Computed values

With DFT-r2SCAN, we obtain for orthorhombic GdTi4C2O4 [Cmcm] (remark: the magnetic order is undecided) a magnetic moment of 0.62 μB per atom. With DFT-r2SCAN, we obtain for rhombohedral ScHf2N [R3m] a magnetic moment of 0.00 μB per atom. With r2SCAN+rVV10, we obtain for triclinic Hg2HfBr6 [P-1] a magnetic moment of 0.00 μB per atom. With r2SCAN+rVV10, we obtain for tetragonal Ti3Cu2ZnAl6 [P4/mmm] a magnetic moment of 0.00 μB per atom. Calculations on rhombohedral LiIn5Se8 [R-3m] with DFT-r2SCAN yield a magnetic moment of 0.00 μB per atom. With DFT-r2SCAN, we obtain for orthorhombic Zr5Pd4CuSn5 [Imm2] a magnetic moment of 0.00 μB per atom. With DFT-r2SCAN, we obtain for orthorhombic CsLi2NbS4 [Ama2] a magnetic moment of 0.00 μB per atom. Calculations on tetragonal Ti2TaOs2Au2 [I4/mmm] with DFT-r2SCAN yield a magnetic moment of 0.00 μB per atom. Calculations on CeSi [Cmcm] with DFT-r2SCAN (remark: the magnetic order is undecided) yield a magnetic moment of 0.58 μB per atom. In experiments on CeSi (orthorhombic FeB-type, Pnma), the saturation moment per atom is 0.875 μB (single crystal). With r2SCANh, we obtain for orthorhombic ZnAlBO4 [Pnma] a magnetic moment of 0.00 μB per atom. Calculations on Y3O4F [C2/m] with DFT-r2SCAN yield a magnetic moment of 0.00 μB per atom. Calculations on rhombohedral La5Ni3Ga2Si3IF [R3m] with r2SCAN+rVV10 (remark: the magnetic order is undecided) yield a magnetic moment of 0.02 μB per atom. Calculations on orthorhombic Ni5Si [Cmmm] with DFT-r2SCAN yield a magnetic moment of 0.31 μB per atom. Calculations on AgZn2AlO4 [Pmn21] with DFT-r2SCAN yield a magnetic moment of 0.00 μB per atom. With r2SCAN+D4, we obtain for trigonal BiV2Te3I [P3m1] a magnetic moment of 0.00 μB per atom. With r2SCAN+rVV10, we obtain for hexagonal Cu3Se2S [P63/mmc] a magnetic moment of 0.00 μB per atom. With r2SCAN+rVV10, we obtain for trigonal LiAgF6 [P-31c] a magnetic moment of 0.00 μB per atom. Calculations on rhombohedral Ca3Cd2As2Se2 [R-3m] with DFT-r2SCAN yield a magnetic moment of 0.00 μB per atom. Calculations on RbNi2AlO6 [R-3] with r2SCAN+U yield a magnetic moment of 0.00 μB per atom. Calculations on monoclinic La16OTe31 [Cm] with DFT-r2SCAN yield a magnetic moment of 0.00 μB per atom. With r2SCAN+rVV10, we obtain for Al4Sb3As [I-42m] a magnetic moment of 0.00 μB per atom. With DFT-r2SCAN, we obtain for tetragonal Cs2Rh2Cu4As5 [I4/mmm] a magnetic moment of 0.00 μB per atom. Calculations on tetragonal Ca4Bi2Al8Te13 [I-4] with r2SCAN+rVV10 yield a magnetic moment of 0.00 μB per atom. Calculations on CuPd(NO3)4 [P21] with r2SCAN+U+rVV10 (remark: the magnetic order is undecided) yield a magnetic moment of 0.06 μB per atom.